{"formula": "HfTi4N5", "sg": "#87", "case": "-1.6% uniaxial strain parallel to [100]", "xc": "PBEsol", "D(E) averaged from about 0.2 eV below to about 0.2 eV above EF [states/eV per atom]": 0.412}
{"formula": "Nb3VO8", "sg": "Cmmm", "case": "-3% uniaxial strain along [010]", "xc": "SevenNet-0 (machine-learned potential)", "remark": "not the ground state", "strain energy [meV atom⁻¹]": 7.628, "uniaxial stress (tension positive) [GPa]": -6.918}
{"formula": "Ru11Rh", "sg": "#38", "case": "under biaxial strain of -2.4% in the (010) plane", "xc": "r²SCAN+D3(BJ)", "D(E) averaged from about 0.4 eV below to about 0.4 eV above EF [states/eV per atom]": 0.758, "strain energy [meV atom⁻¹]": 36.48, "direction-averaged in-plane stress σip (positive for tension) [GPa]": -18.78}
{"formula": "sodium indate (NaInO2)", "sg": "#166", "case": "under biaxial strain of +0.8% in the (0001) plane", "xc": "PBE", "V/N [Å^3/atom]": 13}
{"formula": "MnCoPtNi", "sg": "#47", "case": "under biaxial strain of -1.5% in the (100) plane", "xc": "PBEsol", "longest center-to-vertex distance in the Pt coordination polyhedron [Å]": 2.568, "perpendicular strain ε⊥ along the (100) normal [%]": 1.491}
{"formula": "Pb2ZrSnO6", "sg": "#123", "xc": "HSE06@PBE", "calculated Eg^dir [eV]": 3.527}
{"formula": "AlBN2", "sg": "#25", "case": "pressure: 3 GPa", "xc": "PBE0", "calculated Eg [eV]": 4.4}
{"formula": "RuCu2Al", "sg": "R-3m", "xc": "PET-OMat-S (machine-learned potential)", "G_VRH [GPa]": 44.00, "E_VRH [GPa]": 121.3, "elastic stiffness constant C11 [GPa]": 283.3, "elastic stiffness constant C12 [GPa]": 126.4, "elastic stiffness constant C13 [GPa]": 88.26, "elastic stiffness constant C33 [GPa]": 328.9}
{"formula": "GaAl3", "sg": "#12", "case": "under biaxial strain of +3% in the (001) plane", "xc": "PBE", "longest center-to-vertex distance in the Al coordination polyhedron [Å]": 3.024, "perpendicular strain ε⊥ along the (001) normal [%]": -2.379}
{"formula": "GeHf2N4", "sg": "#11", "xc": "LDA", "remark": "doubtful", "conduction-band effective mass [m_e]": 0.46}
{"formula": "NaVO2F2", "sg": "#11", "xc": "PBE+U", "V/N [Å^3/atom]": 13, "measured": "NaVO2F2 (P21): volume = 12.96 Å³/atom (diffraction)"}
{"formula": "TaSiC2", "sg": "#156", "case": "25% unlike-species pairs, P3m1 ordering", "xc": "PBEsol", "formation energy per atom [eV atom⁻¹]": 0.0}
{"formula": "CuPt-ordered GaAlAs2", "sg": "R3m", "xc": "PET-OMAD-S (machine-learned potential)", "K0 [GPa]": 60}
{"formula": "AgCd", "sg": "#221", "xc": "PBEsol", "D(E) averaged from about 0.2 eV below to about 0.2 eV above EF [states/eV per atom]": 0.249}
{"formula": "HfVAlC", "sg": "#164", "case": "25% unlike-species pairs, P-3m1 ordering", "xc": "LDA (VWN)", "D(E) averaged from about 0.4 eV below to about 0.4 eV above EF [states/eV per atom]": 0.538}
{"formula": "RuFe3Si4", "sg": "#146", "xc": "PBEsol", "lowest Γ-point phonon frequency excluding acoustic modes (imaginary reported as negative) [cm⁻¹]": 189.1}